- β-tantalum oxynitride: an optimally tuned hybrid (PBE-based) short-range HFX fraction α_SR (tuned) 15.4 %, spread of the Wannier function used for tuning 1.90 Å²
- TaPbS2 (P-6m2, No. 187): r2SCAN width of the spectral range with hyperbolic behavior 0.11 eV, chroma √(a*² + b*²) 4, CIELAB lightness 70.3, red–green coordinate a* -2, CIELAB yellow-blue coordinate b* 3, minimum ħω_p over polarizations 2.37 eV
- InCu7 (Fm-3m, No. 225): r2SCAN rigidity modulus 48 GPa, Young's modulus of elasticity 129 GPa
- ZrGe7O16 (Immm): HSE06 net spin moment 0.00 μB per atom
- Zn4NaSb3 (P63/mmc, No. 194), (0001)-oriented surface: PBEsol E_vac − E_F 1.96 eV
- PtMnAsO6 (P-31c, No. 163): HSE06 calculated energy band gap 1.61 eV
- CuNb2O6 (Pbcn): r2SCAN+U minimum optical vibrational frequency 66 1/cm
- Ga2Si4O11 (P1): r2SCAN+rVV10 rigidity modulus 33 GPa, Young's modulus of elasticity 81 GPa
- CuMgLa (P-62m, No. 189): PBEsol electron-phonon-coupling-weighted log-average phonon energy 8.9 meV, intrinsic London penetration depth 81 nm, ξ_0 (clean limit) 73 nm, relative spread of the superconducting gap Δ_k across the Fermi surface 22 %, λ_ep⟨(ħω)²⟩ 101 meV²
- B2 InPd: r2SCAN ΔH_f -0.57 eV per atom; vs measured: formation enthalpy = -122.8 kJ/mol (powder, 320 K, liquid-tin solution calorimetry)
- Sc5Se5S2 (C2/m): r2SCAN theoretical density 4.44 g/cm³, E_hull (compound itself excluded from the hull) 74 meV atom⁻¹, atomization energy per atom 5.19 eV per atom, density of states at the Fermi energy 0.20 per eV per atom
- HfCa2O4 (Pbca, No. 61), temperature: 300: HSE06 lattice thermal conductivity along the c axis at room temperature (BTE, HSE06) 4.89 W m⁻¹ K⁻¹